First-principles data

PBE run on cubic RbPbI₃ (No. 221) (remark: without LO-TO splitting) finished: highest zone-center phonon = 63 cm-1
r2SCAN run on Y2ScInN4 (R-3m) finished: electron effective mass = 0.43 m_e
vdW-DF run on MnSe (R-3m), -2% biaxial strain in the (0001) plane finished: magnetic moment = 0.00 μB/atom
PBE run on ScTaO4 (Cmc21) (remark: doubtful) finished: electron effective mass = 2.18 m_e
r2SCAN run on Ga2Al3Sb4As (Imm2) finished: formation energy = -0.30 eV/atom
PBEsol run on beta-FeP₄, -4.5% biaxial strain in the (001) plane, other dimensions held finished: mean distance to the nearest neighbour = 2.099 Å, shortest distance from Fe to its first shell of neighbours = 2.075 Å, longest distance from Fe to its first shell of neighbours = 2.262 Å
PBE run on ordered TiSi₀.₅Ge₁.₅ (No. 156) (remark: doubtful: the gap is so narrow that the bands may be crossed or inverted) finished: computed smallest direct gap = 0.266 eV
r2SCAN run on Ca2Ge (Fm-3m) finished: Poisson's ratio (Hill average) = 0.214, longitudinal speed of sound in a polycrystal = 5.190 km/s, transverse speed of sound in a polycrystal = 3.131 km/s, elastic Debye temperature = 329.0 K
HSE06@PBE run on lithium niobium oxide LiNbO₃ (No. 63) finished: computed band gap = 5.29 eV [lab value: LiNbO3 (R3c): optical gap 3.78 eV]
LDA run on CsPbCl3 (Pnma) finished: volume = 30.2 Å³/atom [lab value: CsPbCl3 (Pm-3m): volume 35.22 Å³/atom (diffraction)]
PBEsol run on barium lead titanium oxide BaPbTi₂O₆ (No. 160) finished: computed smallest direct gap = 2.459 eV
PBEsol run on ordered AlP₀.₂₅As₀.₇₅ (No. 25), +3% biaxial strain in the (001) plane, other dimensions held (remark: doubtful) finished: mean electronic relative permittivity = 9.591, long-wavelength refractive index (mean over directions) = 3.097
r2SCAN run on ordered Ta₀.₈Nb₀.₂C (No. 166) finished: volume = 11.2 Å³/atom
PBE+D3 run on Au3Ag3In2 (P-6m2) (remark: doubtful: it includes the strain energy of another functional's geometry) finished: formation energy = -0.10 eV/atom
LDA run on CsCl-type ScRu finished: density of states within about 0.2 eV of the Fermi level = 0.896 states/eV per atom, mean Fermi velocity = 5.329 10⁵ m/s, Drude plasma energy (mean over directions) = 7.550 eV, resistivity times mean free path, ρλ (mean over directions) = 6.261 10⁻¹⁶ Ω m²
MACE-MPA-0 (machine-learned potential) run on AgOsCa2O6 (Fm-3m) finished: volume = 14.1 Å³/atom
PBEsol run on ordered Sn₀.₅Si₀.₅O₂ (No. 3), +1.6% biaxial strain in the (010) plane finished: hole mass (harmonic mean over directions) = 4.918 m_e, energy relative to the unstrained cell = 1.906 meV/atom, mean in-plane stress, positive in tension = 1.331 GPa
r2SCAN run on FePtNi intermetallic (No. 156), -1.5% biaxial strain in the (0001) plane finished: magnetic moment = 1.33 μB/atom
PBEsol run on ordered Ga₀.₅Al₀.₅P₀.₅Sb₀.₅ (No. 25) finished: volume = 24.3 Å³/atom
PBEsol run on GaSc3N4 (P-43m) finished: computed band gap = 1.94 eV
RPBE run on ordered PbS₀.₈Se₀.₂ (No. 119) finished: volume = 39.8 Å³/atom
MACE-MPA-0 (machine-learned potential) run on cobalt nickel fluoride CoNiF₄ (No. 65), +3.6% biaxial strain in the (001) plane, other dimensions held finished: energy relative to the unstrained cell = 16.83 meV/atom, mean in-plane stress, positive in tension = 5.559 GPa
PBE0@PBE run on BiSbSTe₂ (No. 160) finished: computed band gap = 1.29 eV
r²SCAN+D3(BJ) run on barium selenide BaSe (No. 194), at 0.5 GPa, started as P63/mmc finished: volume = 35.7 Å³/atom [lab value: BaSe (Fm-3m) at ambient pressure: volume 35.94 Å³/atom (diffraction)]
optB88-vdW run on manganese rhodium cobalt germanide Mn₂RhCoGe₂ (No. 187) finished: magnetic moment = 1.01 μB/atom
r2SCAN run on Au3AsS3 (R3m) finished: volume = 22.0 Å³/atom
PBE+D3 run on alpha-NaAlO₂, -0.5% uniaxial strain along [1-100] finished: volume = 9.4 Å³/atom
rev-vdW-DF2 run on AlB₂As₃ (No. 156) (remark: doubtful: the average over energy may be far from the value at the Fermi level itself, and can even change the other way) finished: density of states within about 0.4 eV of the Fermi level = 0.229 states/eV per atom
RPBE run on vanadium nitride VN (No. 194) finished: density of states within about 0.2 eV of the Fermi level = 0.369 states/eV per atom, mean Fermi velocity = 2.811 10⁵ m/s
PBE run on hafnium tungsten vanadium oxide HfWV₂O₈ (No. 47) finished: density of states within about 0.4 eV of the Fermi level = 0.503 states/eV per atom, spin polarisation near the Fermi level = 79.51 %, largest spin moment on one atom = 1.711 μB
PBEsol run on ordered YSc₂.₅Al₀.₅N₄ (No. 123) (remark: without LO-TO splitting) finished: highest zone-center phonon = 640 cm-1
HSE03 run on Ga₂B₃N₄As (No. 44) finished: computed smallest direct gap = 1.210 eV